First-principles data

rhombohedral LaBiFe2O6 (R3), under biaxial strain of -3% in the (11-20) plane by DFT-PBE → calculated min. direct gap 0.628 eV; vs experimental value: unstrained LaBiFe2O6 (orthorhombic perovskite, Pnma): band gap = 2.17 eV (ceramic, UV-Vis-NIR diffuse reflectance)
tetragonal BaFe2PbO6 (P4/mmm), under biaxial strain of -1.6% in the (001) plane by DFT-PBE → average DOS within approximately ±0.2 eV of the Fermi level 0.243 states/eV per atom, spin polarisation of the electronic states near the Fermi level -12.09 %, largest on-site spin moment 2.811 Bohr magnetons, mean biaxial stress (tension positive) -3.929 GPa
tetragonal MnFe (P4/mmm), uniaxial strain ∥ [001]: +2.4% by MACE-MPA-0 (machine-learned potential) → volume per atom 10.9 A^3/atom
hexagonal NbCrN2 (P-6m2) by MS2 → average DOS within approximately ±0.2 eV of the Fermi level 0.480 states/eV per atom, mean Fermi velocity ⟨vF⟩ 1.862 10⁵ m/s, spin polarisation of the electronic states near the Fermi level 80.02 %, largest on-site spin moment 0.950 Bohr magnetons
cubic CdAs (F-43m) by PET-MAD-S 1.6 (machine-learned potential) → ΔEf 0.15 eV atom⁻¹
orthorhombic Ga3Y2Sb5 (Imm2) by PET-MAD-S 1.6 (machine-learned potential) (remark: doubtful: it relaxed to a cell whose proportions differ from the given one's by over 8%) → ΔEf -0.37 eV atom⁻¹
cubic PbNbO3 (Pm-3m) by DFT-PBEsol → minimum optical phonon frequency ω_min at the Γ point (imaginary modes negative) 34.74 cm⁻¹
monoclinic Li2VO3 (Cc) by PET-OMat-S (machine-learned potential) (remark: without LO-TO splitting) → top zone-centre optical mode 693 cm⁻¹
Cs2SnPbBr3Cl3 (Pmmm) by DFT-PBEsol → volume per atom 37.0 A^3/atom
Ta3Co3Ge2Si (P-6) by RPBE → volume per atom 14.2 A^3/atom
rhombohedral Hf5CN4 (R-3m), under biaxial strain of -0.75% in the (0001) plane by DFT (LDA) → volume per atom 11.2 A^3/atom
LiCl (P63mc), +3% shear strain between [0001] and [11-20] by DFT (LDA) → elastic strain energy 0.528 meV per atom, τ 0.290 GPa